Q: What does r2SCAN+U give for delafossite CuGaO2?
A: The maximum zone-center phonon frequency without the nonanalytic correction is 722 cm^-1, the relative contribution of the strongest band to the total infrared intensity is 65 %, the integrated intensity of the strongest infrared band is 1365 km/mol per formula unit, the total IR intensity per unit volume is 47.78 km/mol per Å³ and the wavenumber of the most intense infrared absorption band is 385 cm^-1.
Measurements on it find a highest zone-centre phonon of 729 cm⁻¹ (rhombohedral delafossite, Raman spectroscopy).

Q: What does r2SCAN+rVV10 give for LaTh3Te4 (lanthanum thorium telluride) in P4/mmm?
A: The maximum zone-center phonon frequency without the nonanalytic correction is 127 cm^-1, the lowest optical phonon frequency is 44 cm^-1 and the La vibrational wavenumber (in phase with its own images) is 89 cm^-1.

Q: What does PBEsol+U give for BaCo2(PO4)2 in R-3?
A: The maximum zone-center phonon frequency without the nonanalytic correction is 1136 cm^-1, the wavenumber of the most intense infrared absorption band is 899 cm^-1, the relative contribution of the strongest band to the total infrared intensity is 47 %, the integrated intensity of the strongest infrared band is 4060 km/mol per formula unit and the total IR intensity per unit volume is 55.06 km/mol per Å³.

Task: estimate the r2SCAN+rVV10 result for Ba2Y9P8 in R-3m.
Answer: maximum zone-center phonon frequency without the nonanalytic correction 323 cm^-1, lowest optical phonon frequency 15 cm^-1 and Ba vibrational wavenumber (in phase with its own images) 40 cm^-1

Q: What does r2SCAN give for the Ca-Pr-Y-Zn compound CaPr2YZn2 in P21/m?
A: The maximum zone-center phonon frequency without the nonanalytic correction is 178 cm^-1, the lowest optical phonon frequency is 50 cm^-1 and the Ca vibrational wavenumber (in phase with its own images) is 154 cm^-1.

Q: What does r2SCAN+U give for Cu3VO4 (copper vanadium oxide) in I-42m?
A: The maximum zone-center phonon frequency without the nonanalytic correction is 736 cm^-1, the relative contribution of the strongest band to the total infrared intensity is 57 %, the integrated intensity of the strongest infrared band is 2808 km/mol per formula unit, the total IR intensity per unit volume is 52.40 km/mol per Å³ and the wavenumber of the most intense infrared absorption band is 720 cm^-1.

Task: estimate the r2SCAN result for MnBe2Al4 in Cmcm.
Answer: maximum zone-center phonon frequency without the nonanalytic correction 498 cm^-1, lowest optical phonon frequency 48 cm^-1 and RMS phonon frequency 305 cm^-1

Q: What does r2SCAN give for SiO2 in C2/c?
A: The maximum zone-center phonon frequency without the nonanalytic correction is 1237 cm^-1, the IR intensity ratio I_max(770–1250 cm⁻¹)/I_total(full spectrum) is 15 %, the integrated intensity of the strongest infrared band in the 770–1250 cm⁻¹ region is 391 km/mol per formula unit, the volume-normalized sum of IR mode intensities from 770 to 1250 cm⁻¹ is 56.02 km/mol per Å³ and the frequency of the most intense IR-active phonon from 770 to 1250 cm⁻¹ is 1099 cm^-1.
In experiments on SiO2 (rutile (stishovite), P42/mnm), the highest zone-centre phonon is 967 cm⁻¹ (Raman scattering).

Task: estimate the r2SCAN result for Sc3C4 (scandium carbide) in P4/mnc.
Answer: maximum zone-center phonon frequency without the nonanalytic correction 1721 cm^-1, lowest optical phonon frequency 82 cm^-1 and RMS phonon frequency 555 cm^-1

Q: What does r2SCAN+U give for 2H-YCuO2 in P63/mmc?
A: The maximum zone-center phonon frequency without the nonanalytic correction is 726 cm^-1, the relative contribution of the strongest band to the total infrared intensity is 63 %, the integrated intensity of the strongest infrared band is 1441 km/mol per formula unit, the total IR intensity per unit volume is 37.15 km/mol per Å³ and the wavenumber of the most intense infrared absorption band is 327 cm^-1.

Q: What does r2SCAN+U give for Cu2FeAlO4 (copper iron aluminum oxide) in Pmn21?
A: The maximum zone-center phonon frequency without the nonanalytic correction is 747 cm^-1, the relative contribution of the strongest band to the total infrared intensity is 20 %, the integrated intensity of the strongest infrared band is 900 km/mol per formula unit, the total IR intensity per unit volume is 49.13 km/mol per Å³ and the wavenumber of the most intense infrared absorption band is 706 cm^-1.

Q: What does r2SCAN give for AlGeO3 in P-31m?
A: The maximum zone-center phonon frequency without the nonanalytic correction is 821 cm^-1, the frequency of the most intense Raman mode in the 120–400 cm⁻¹ range is 353 cm^-1, the Raman scattering efficiency of the strongest peak in the 120–400 cm⁻¹ range is 35.4 10⁻⁹ per cm and steradian, the area of the most intense Raman band in the 120–400 cm⁻¹ range as a percentage of the full-spectrum area is 10 % and the total Raman scattering efficiency in the 120–400 cm⁻¹ range (excluding LO modes) is 61.0 10⁻⁹ per cm and steradian.